DFT results

compound & space group & case & method & remark & result & experimental value \\
\hline
C$_6$H$_8$N$_2$O$_2$ & P2$_1$/c, no. 14 & (001) biaxial strain, ε = -1.2% & r2SCAN+D3(BJ) & - & average volume per atom 8.4 Å3/atom & unstrained C6H8N2O2 (P21/c): volume = 9.13 Å³/atom (100 K, diffraction) \\
Ti$_6$C & P-31m, no. 162 & - & DFT-HSE06 & - & second-order elastic constant C$_{33}$ 299.3 GPa; second-order elastic constant C$_{44}$ 89.35 GPa; Poisson's ratio ν$_H$ in the Hill approximation 0.228; isotropic aggregate V$_P$ 7.714 km/s; shear sound speed (polycrystalline) 4.577 km/s; Debye temperature from elastic constants 603.7 K & - \\
Sr2LaFe3O9 & P-3m1 & -1% biaxial strain in the (0001) plane & DFT-HSE06 & - & max. atomic spin moment m$_s$ 3.891 Bohr magnetons & unstrained Sr2LaFe3O9 (phase not stated): ordered moment = 2.8 μB (for Fe, Fe5+ site, charge-ordered state, approximate, neutron diffraction) \\
IrAl & P2$_1$3, no. 198 & - & DFT-PBEsol & - & theoretical energy gap 0.00 eV & - \\
Co3Al2 & R-3m & +1.6% uniaxial strain along [0001] & DFT-r2SCAN & - & average volume per atom 13.0 Å3/atom & - \\
Ti2Bi & I4/mmm & at 4 GPa & DFT-r2SCAN & - & mean density of states in a window of roughly ±0.2 eV centred on E$_F$ 1.023 states/eV per atom & - \\
C18H10F6 & P-1 & - & HSE06+D3 & - & theoretical energy gap 2.22 eV & - \\
RuCo$_2$GeSi$_2$ & Amm2, no. 38 & +1% uniaxial strain parallel to [001] & DFT-PBEsol & - & lattice parameter a 2.848 Å; b 4.024 Å; lattice constant c 12.24 Å; theoretical density 8.231 g/cc; average nearest-neighbor distance 2.449 Å; smallest first-neighbour distance of silicon 2.417 Å & - \\
lime (calcium oxide) & - & biaxially strained by -3.6% in the (110) plane, cell otherwise fixed & HLE17 & - & hole conductivity effective mass (directional harmonic mean) 1.011 m_e & - \\
ordered PbSe$_{0.8}$Te$_{0.2}$ & P6$_3$/mmc, no. 194 & - & PET-OMat-S (machine-learned potential) & - & E$_{form}$ -0.45 eV atom⁻¹ & - \\
SnPt$_2$SSe$_5$ & Cm, no. 8 & - & HSE06+D3(BJ) & - & theoretical min. direct gap 1.434 eV & - \\
Nb$_2$SbO$_7$F & Cmmm, no. 65 & biaxially strained by +3% in the (001) plane, cell otherwise fixed & DFT (LDA) & - & theoretical energy gap 0.73 eV & - \\
CoAg & R-3m, no. 166 & (0001) biaxial strain, ε = -0.8% & DFT-PBEsol & doubtful & E$_{MCA}$ (positive: easy axis, negative: easy plane) -0.109 meV per atom & - \\
Zr$_8$W & I4/mmm, no. 139 & (001) biaxial strain, ε = +0.5% & DFT-PBEsol & - & mean density of states in a window of roughly ±0.2 eV centred on E$_F$ 1.516 states/eV per atom; E$_{strain}$ 0.305 meV per atom; mean in-plane stress σ$_∥$ (positive = tensile) 0.527 GPa & - \\
monoclinic zinc tungstate & - & P = 5 GPa & DFT-HSE06 & - & theoretical min. direct gap 4.493 eV & - \\
LaYAl$_2$O$_6$ & Pmma, no. 51 & 67% unlike-species pairs, Pmma ordering & DFT-PBEsol & doubtful & hole conductivity effective mass (directional harmonic mean) 1.294 m_e & - \\